Simulation summary

Calculations on LuGaO3 (R3) with PET-MAD-S 1.6 (machine-learned potential) yield a volume per atom of 11.9 Å3/atom. With PBEsol, we obtain for GaAl7As8 (C2/m) (-2.25% uniaxial strain along [100]) a volume per atom of 18.0 Å3/atom. With PBE, we obtain for InGaCuO4 (R3m) (-1.5% uniaxial strain along [11-20]) a volume per atom of 12.0 Å3/atom. In the lab, ZnTe (F-43m) shows a volume of 28.08 Å³/atom (diffraction). Calculations on ZnTe (F-43m) with bond-order (force field) yield a volume per atom of 27.4 Å3/atom. With Stillinger-Weber (force field), we obtain for Zn3HgS2Se2 (Amm2) ((010) biaxial strain, ε = +1%) a volume per atom of 22.9 Å3/atom. When unstrained SiC (6-layer polytype, P63mc) is measured, the volume is 10.36 Å³/atom (diffraction). With Tersoff (force field), we obtain for 6H-carborundum (P63mc) (under uniaxial strain of +1.5% in the [0001] direction) a volume per atom of 10.5 Å3/atom. Experiment gives unstrained PdSb (P63/mmc) a volume of 20.10 Å³/atom (diffraction). With revTPSS, we obtain for sudburyite (palladium monoantimonide) (P63/mmc) ((10-10) biaxial strain, ε = +1.5%) a volume per atom of 20.3 Å3/atom. Calculations on GaScCu2O4 (P-3m1) with BLYP yield a volume per atom of 12.7 Å3/atom. Calculations on Al7Sn (P4/mmm) with PBEsol yield a volume per atom of 17.6 Å3/atom. With LDA, we obtain for ordered Si0.5Ge0.5 (P-6m2) ((10-10) biaxial strain, ε = -1%) a volume per atom of 20.3 Å3/atom. Calculations on Mo2Zr3N5 (R-3m) with PBEsol yield a volume per atom of 11.0 Å3/atom. Experimentally, unstrained Pt (Fm-3m) has a volume of 15.08 Å³/atom (diffraction). Calculations on fcc platinum ((001) biaxial strain, ε = -0.8%) with MEAM (force field) yield a volume per atom of 15.0 Å3/atom.